DFT results

Q: What does the Bethe-Salpeter equation (on r²SCAN's bands) give for KCd3Cl7·4H2O [P21/m]?
A: The height of the lowest singlet exciton above the lowest triplet is 253.2 meV, the binding energy of the lowest singlet exciton by the Bethe-Salpeter equation is 0.709 eV and the separation of the lowest singlet from the first that isn't dark is 105 meV.

Q: What does r²SCAN+rVV10 give for Rb6ZnTe4 [P63mc]?
A: The formation energy is -1.13 eV/atom.

Q: What does r²SCAN+rVV10 give for TaO2 [P21/c]?
A: The density is 10.18 g/cm³, the energy above competing phases is 39 meV/atom and the cohesive energy is 7.58 eV/atom.
Experimentally, TaO2 (tetragonal, P42/mnm) has a density of 10 g/cm³ (298 K).

Task: estimate the r²SCAN, of the electrons alone, at long wavelengths result for Ba4PtSe3 [Pm-3m, No. 221].
Answer: birefringence 0.000 and refractive index 2.400

Q: What does hybrid DFT (HSE06) give for Li2MgGeO4 [Pmn21]?
A: The calculated least direct gap is 5.81 eV.
When it is measured, the band gap is 5.47 eV (orthorhombic Pmn2_1, powder, 300 K, diffuse reflectance spectroscopy).

Q: What does r²SCAN with independent particles and HSE06's gap give for LaScO3 [R3c, No. 161]?
A: The Abbe number is 39.7.

Q: What does DFT (r2SCAN) give for Li2PbSnS4 [I-42m, No. 121]?
A: The density is 4.35 g/cm³, the energy above competing phases is 12 meV/atom and the cohesive energy is 3.57 eV/atom.

Task: estimate the hybrid DFT (HSE06) result for ScSiB3O8 [P21/c].
Answer: calculated least direct gap 5.64 eV

Task: estimate the hybrid DFT (HSE06) result for K2Sn2BiAs [Pmc21].
Answer: volume 35.2 Å³/atom

Task: estimate the DFT (r2SCAN) result for RhPtBe2 [P4/mmm, No. 123].
Answer: calculated band gap 0.00 eV

Q: What does hybrid DFT (HSE06) give for LiBr·H2O [Pmma]?
A: The calculated band gap is 5.79 eV.

Task: estimate the r²SCAN+rVV10 result for Li2CrCl6 [P-31m].
Answer: formation energy -1.57 eV/atom

Task: estimate the hybrid DFT (HSE06) result for Pb2ThO4 [I4/mmm, No. 139].
Answer: volume 19.0 Å³/atom

Task: estimate the DFT (r2SCAN) result for RbIrS2 [R3m, No. 160].
Answer: formation energy -0.83 eV/atom

Task: estimate the r²SCAN, averaged at 300 K result for Na2PtH6 [Fm-3m, No. 225].
Answer: mean hole mass 1.17 mₑ

Q: What does DFT (r2SCAN) give for KTaWO6 [Cm, No. 8]?
A: The calculated least direct gap is 2.45 eV.

Q: What does DFT (r2SCAN) give for VMn2B4 [Immm, No. 71]?
A: The volume is 8.1 Å³/atom.

Task: estimate the DFT (r2SCAN) result for LuO(OH) [P21/m, No. 11].
Answer: electronic permittivity 3.58, lowest optical vibration at Γ 123 cm⁻¹ and highest vibration at Γ, with the longitudinal shift 3814 cm⁻¹

Task: estimate the r²SCAN+U result for spinel CoCr2O4 [Fd-3m].
Answer: density 5.18 g/cm³ and energy above competing phases -81 meV/atom
Experimentally, it has a density of 5.14 g/cm³ (298 K).

Task: estimate the r²SCAN+rVV10 result for Ba2CaLaSb3 [Cc, No. 9].
Answer: density 5.38 g/cm³, energy above competing phases 25 meV/atom and cohesive energy 4.10 eV/atom

Task: estimate the r²SCAN+rVV10 result for Hg5As2I4 [I-4, No. 82].
Answer: density-of-states mass of the electrons 0.13 mₑ, electron mass in the lightest direction 0.14 mₑ, electron mass in the heaviest direction 0.14 mₑ, electrons' distance to the next band at their edge 1.82 eV, density-of-states mass of the holes 2.82 mₑ and hole mass in the lightest direction 1.46 mₑ

Q: What does DFT (r2SCAN) give for K3PdH3 [P4/mbm]?
A: The electronic permittivity by r2SCAN is 3.68.

Q: What does DFT (PBEsol) give for B2O3 [P32]?
A: The electronic permittivity is 3.07, the lowest optical vibration at Γ is 87 cm⁻¹, the highest vibration at Γ, with the longitudinal shift is 1406 cm⁻¹ and the width of negative permittivity between 770 and 1250 cm⁻¹ is 174 cm⁻¹.

Task: estimate the r²SCAN+rVV10 result for CaIn2Te [P4/mmm, No. 123].
Answer: calculated band gap 0.00 eV

Q: What does r²SCAN+rVV10 give for BaThN2 [P63/mmc, No. 194]?
A: The volume is 19.4 Å³/atom.

Q: What does DFT (PBEsol) give for CuIn2 [Fm-3m]?
A: The logarithmic mean energy of the phonons that couple is 11.7 meV and the product of λ and the phonons' mean square energy is 58 meV².

Q: What does PBE with spin-orbit coupling give for IrSbSe [Pmn21, No. 31]?
A: The spin splitting at the valence edge in PBE is 85 meV, the spin splitting at the conduction edge in PBE is 0.000 meV, the Rashba coefficient of the conduction edge in PBE is 0.04 eV Å and the valley splitting of the valence edge in PBE is 0.000 meV.

Q: What does DFT (r2SCAN) give for CsGaO2 [Pbca]?
A: The volume is 17.8 Å³/atom.

Q: What does DFT (r2SCAN) give for Ca2La3Ge3 [P63/mcm, No. 193]?
A: The density is 5.05 g/cm³ and the states at Fermi level is 0.16 per eV per atom.

Q: What does DFT (r2SCAN) give for RbK3Nb3SbO12 [Cm, No. 8]?
A: The volume is 12.8 Å³/atom.

Q: What does DFT (r2SCAN) give for cubic Sr2CdWO6?
A: The hole mass in the heaviest direction is 0.72 mₑ, the holes' distance to the next band at their edge is 0.00 eV, the electrons' least distance to the next band, among the states near their edge is 0.50 eV and the holes' least distance to the next band, among the states near their edge is 0.00 eV.

Q: What does DFT (r2SCAN) give for BaSrPt2C6 [P6mm]?
A: The formation energy is -0.38 eV/atom.